Within r²SCAN, ordered CuIn0.5Al0.5Se1.5S0.5 (P1) is found to have a bandgap pressure coefficient αP of 55.6 meV/GPa, a computed dE_g/d ln V of -3.85 eV, a computed volume deformation potential of the minimum direct band gap of -3.85 eV and an incompressibility K of 69.3 GPa. Within r2SCAN+rVV10, indium telluride (InTe) (R-3m) is found to have a bandgap pressure coefficient αP of -146 meV/GPa, a computed dE_g/d ln V of 3.16 eV, a computed volume deformation potential of the minimum direct band gap of -0.85 eV and an incompressibility K of 21.7 GPa. Experimentally, InTe (I4/mcm) has a bulk modulus of 28.7 GPa (high-pressure diffraction). Within r2SCAN+U, strontium aluminum molybdenum oxide (Sr2AlMoO6) (I4/mmm) is found to have a bandgap pressure coefficient αP of -8.2 meV/GPa, a computed dE_g/d ln V of 1.51 eV, a computed volume deformation potential of the minimum direct band gap of 1.51 eV, a fractional change in magnetic moment per fractional change in volume of 0.41 and an incompressibility K of 185 GPa. thulium silver selenide (TmAgSe2) (P212121) was studied in r²SCAN (remark: 4f levels left out), where its bandgap pressure coefficient αP equals -47.5 meV/GPa, its computed dE_g/d ln V equals 2.83 eV, its computed volume deformation potential of the minimum direct band gap equals 2.83 eV and its incompressibility K equals 59.5 GPa. AgP3O9 (C2221) was studied in r²SCAN, where its bandgap pressure coefficient αP equals 36.2 meV/GPa, its computed dE_g/d ln V equals -2.16 eV, its computed volume deformation potential of the minimum direct band gap equals -2.04 eV, its fractional change in magnetic moment per fractional change in volume equals -0.63 and its incompressibility K equals 59.5 GPa. Within r2SCAN+U, Cs2CrH4F10 (P21/c) is found to have a bandgap pressure coefficient αP of -9.3 meV/GPa, a computed dE_g/d ln V of 0.16 eV, a computed volume deformation potential of the minimum direct band gap of 0.13 eV, a fractional change in magnetic moment per fractional change in volume of 0.01 and an incompressibility K of 16.7 GPa. Ba2(O2)F2 (C2/m) was studied in r²SCAN, where its bandgap pressure coefficient αP equals 8.5 meV/GPa, its computed dE_g/d ln V equals -0.54 eV, its computed volume deformation potential of the minimum direct band gap equals -0.49 eV and its incompressibility K equals 63.3 GPa. Within r2SCAN+rVV10, Hg3AsSe4I (P63mc) is found to have a bandgap pressure coefficient αP of -42.1 meV/GPa, a computed dE_g/d ln V of 0.98 eV, a computed volume deformation potential of the minimum direct band gap of -0.38 eV and an incompressibility K of 23.4 GPa. Within r2SCAN+rVV10, barium palladium selenide (BaPd2Se4) (P21/m) is found to have a bandgap pressure coefficient αP of -42.6 meV/GPa, a computed dE_g/d ln V of 1.91 eV, a computed volume deformation potential of the minimum direct band gap of 1.64 eV and an incompressibility K of 44.9 GPa. C10H16ClNO4 (P21/m) was studied in r2SCAN+rVV10, where its bandgap pressure coefficient αP equals -201 meV/GPa, its computed dE_g/d ln V equals 2.43 eV, its computed volume deformation potential of the minimum direct band gap equals 1.96 eV and its incompressibility K equals 12.1 GPa. Within r2SCAN+rVV10, Rb2SnI6 (Fm-3m) is found to have a bandgap pressure coefficient αP of -196 meV/GPa, a computed dE_g/d ln V of 2.85 eV, a computed volume deformation potential of the minimum direct band gap of 2.85 eV and an incompressibility K of 14.6 GPa. Within r²SCAN, monazite NdPO4 (remark: 4f levels left out) is found to have a bandgap pressure coefficient αP of 33.0 meV/GPa, a computed dE_g/d ln V of -4.10 eV, a computed volume deformation potential of the minimum direct band gap of -4.69 eV and an incompressibility K of 124 GPa. Experiment gives it a bulk modulus of 127 GPa (polycrystal). Within r²SCAN, barium yttrium gold sulfide (BaYAuS3) (Cmcm) is found to have a bandgap pressure coefficient αP of -35.3 meV/GPa, a computed dE_g/d ln V of 1.99 eV, a computed volume deformation potential of the minimum direct band gap of 0.99 eV and an incompressibility K of 56.4 GPa. Within r2SCAN+rVV10, LaAgP2Se6 (P-31c) is found to have a bandgap pressure coefficient αP of -43.8 meV/GPa, a computed dE_g/d ln V of 0.92 eV, a computed volume deformation potential of the minimum direct band gap of 1.01 eV and an incompressibility K of 21.0 GPa. elpasolite K2NaCuF6 was studied in r²SCAN, where its bandgap pressure coefficient αP equals 7.6 meV/GPa, its computed dE_g/d ln V equals -0.40 eV, its computed volume deformation potential of the minimum direct band gap equals -0.36 eV, its fractional change in magnetic moment per fractional change in volume equals 0.03 and its incompressibility K equals 52.3 GPa. Within r²SCAN, berthierite (FeSb2S4) (Pnma) is found to have a bandgap pressure coefficient αP of 4.8 meV/GPa, a computed dE_g/d ln V of -0.14 eV, a computed volume deformation potential of the minimum direct band gap of -0.29 eV, a fractional change in magnetic moment per fractional change in volume of 0.08 and an incompressibility K of 29.5 GPa. As measured, FeSb2S4 (Pnma) has a bulk modulus of 37.2 GPa (single crystal, 295 K, single-crystal X-ray diffraction to 8 GPa). Within r2SCAN+rVV10, ordered NiPSe1.5S1.5 (P1) is found to have a bandgap pressure coefficient αP of -48.2 meV/GPa, a computed dE_g/d ln V of 1.36 eV, a computed volume deformation potential of the minimum direct band gap of 1.31 eV, a fractional change in magnetic moment per fractional change in volume of 0.13 and an incompressibility K of 28.2 GPa. CuPt-ordered In0.5Ga0.5As was studied in r2SCAN+rVV10, where its bandgap pressure coefficient αP equals 69.4 meV/GPa, its computed dE_g/d ln V equals -4.53 eV, its computed volume deformation potential of the minimum direct band gap equals -4.53 eV and its incompressibility K equals 65.2 GPa. Measurements on In0.5Ga0.5As (alloy, F-43m) find a pressure slope of the gap of 109.5 meV/GPa. Within r2SCAN+rVV10, C16H22O2 (P-1) is found to have a bandgap pressure coefficient αP of -152 meV/GPa, a computed dE_g/d ln V of 1.56 eV, a computed volume deformation potential of the minimum direct band gap of 1.50 eV and an incompressibility K of 10.3 GPa. Within r2SCAN+rVV10, AgOCN (P21/m) is found to have a bandgap pressure coefficient αP of 14.2 meV/GPa, a computed dE_g/d ln V of -0.34 eV, a computed volume deformation potential of the minimum direct band gap of 0.45 eV and an incompressibility K of 24.4 GPa. Y2O2Te (Fddd) was studied in r²SCAN, where its bandgap pressure coefficient αP equals -11.1 meV/GPa, its computed dE_g/d ln V equals 1.21 eV, its computed volume deformation potential of the minimum direct band gap equals 1.21 eV and its incompressibility K equals 109 GPa. KNaPrNbO5 (P4/nmm) was studied in r²SCAN (remark: 4f levels left out), where its bandgap pressure coefficient αP equals 8.7 meV/GPa, its computed dE_g/d ln V equals -0.69 eV, its computed volume deformation potential of the minimum direct band gap equals -0.70 eV and its incompressibility K equals 79.9 GPa. Within r²SCAN, BaAs2O6 (P-31m) is found to have a bandgap pressure coefficient αP of 64.2 meV/GPa, a computed dE_g/d ln V of -7.36 eV, a computed volume deformation potential of the minimum direct band gap of -8.31 eV and an incompressibility K of 115 GPa. YB5O9 (P21/c) was studied in r²SCAN, where its bandgap pressure coefficient αP equals 83.0 meV/GPa, its computed dE_g/d ln V equals -7.58 eV, its computed volume deformation potential of the minimum direct band gap equals -7.32 eV and its incompressibility K equals 91.4 GPa. C14H18Cl2HgN2 (P-4b2) was studied in r2SCAN+rVV10, where its bandgap pressure coefficient αP equals -160 meV/GPa, its computed dE_g/d ln V equals 2.16 eV, its computed volume deformation potential of the minimum direct band gap equals 1.17 eV and its incompressibility K equals 13.5 GPa. Ca3LaP2N (Immm) was studied in r²SCAN, where its bandgap pressure coefficient αP equals -43.4 meV/GPa, its computed dE_g/d ln V equals 2.88 eV, its computed volume deformation potential of the minimum direct band gap equals 3.17 eV and its incompressibility K equals 66.3 GPa. Within r2SCAN+rVV10, C18H10Cl2N2O2 (P-1) is found to have a bandgap pressure coefficient αP of -48.5 meV/GPa, a computed dE_g/d ln V of 0.77 eV, a computed volume deformation potential of the minimum direct band gap of 0.93 eV and an incompressibility K of 15.8 GPa. Within r2SCAN+rVV10, BaB2S4 (R-3c) is found to have a bandgap pressure coefficient αP of -26.9 meV/GPa, a computed dE_g/d ln V of 0.54 eV and an incompressibility K of 19.9 GPa. Within r²SCAN, double perovskite Sr2ScNbO6 (P21/c) is found to have a bandgap pressure coefficient αP of 16.9 meV/GPa, a computed dE_g/d ln V of -2.74 eV, a computed volume deformation potential of the minimum direct band gap of -2.81 eV and an incompressibility K of 162 GPa. Within r2SCAN+rVV10, bismuth scandium telluride (BiScTe3) (R3m) is found to have a bandgap pressure coefficient αP of -217 meV/GPa, a computed dE_g/d ln V of 6.70 eV, a computed volume deformation potential of the minimum direct band gap of 3.15 eV and an incompressibility K of 30.9 GPa. samarium cobalt aluminum sulfide (Sm3CoAlS7) (P63) was studied in r²SCAN (remark: 4f levels left out; 4f moments left out), where its bandgap pressure coefficient αP equals -48.3 meV/GPa, its computed dE_g/d ln V equals 3.16 eV, its computed volume deformation potential of the minimum direct band gap equals 3.17 eV, its fractional change in magnetic moment per fractional change in volume equals -0.01 and its incompressibility K equals 65.5 GPa. bismuth tungsten oxide (Bi2WO6) (C2/m) was studied in r²SCAN, where its bandgap pressure coefficient αP equals -23.8 meV/GPa, its computed dE_g/d ln V equals 2.59 eV, its computed volume deformation potential of the minimum direct band gap equals 3.10 eV and its incompressibility K equals 109 GPa.